First-principles data

crystal, space group, system, functional, volume per atom [Å³/atom], experiment
SnSiGe2, R3m, +0.5% biaxial strain in the (10-10) plane, PET-OMat-S (machine-learned potential), 26, -
InBN2, P-4m2, -, revPBE, 10, -
beta′-AgZn, Pm-3m, -, MS2, 15, volume = 15.72 Å³/atom (diffraction)
Pb2SnS2Se, I4mm, +1.5% uniaxial strain along [100], DFT-PBEsol, 26, -
Cd2AuAg, Fm-3m, -, DFT-PBE, 19, volume = 18.35 Å³/atom (diffraction)
WMoS3Te, P3m1, -3% biaxial strain in the (0001) plane, PBE+D3(BJ), 18, -
MnP-type AsFe, -, -, DFT-PBEsol, 13, volume = 13.82 Å³/atom (diffraction)
orthorhombic Co2NiSi6, Immm, +0.5% strain applied along the [001] axis, GFN1-xTB (tight binding), 14, -
monoclinic AlBP2, Cm, -, PET-OMat-S (machine-learned potential), 18, -
B2 RuAl, Pm-3m, -4.5% uniaxial strain along [001], DFT (LDA), 13, unstrained RuAl (Pm-3m): volume = 13.39 Å³/atom (diffraction)
rutile O2Ti, P42/mnm, "(001) biaxial strain, ε = -1%", GFN1-xTB (tight binding), 9, unstrained O2Ti (P42/mnm): volume = 10.40 Å³/atom (diffraction)
hexagonal BiITe, P63mc, -, r²SCAN+D3(BJ), 39, -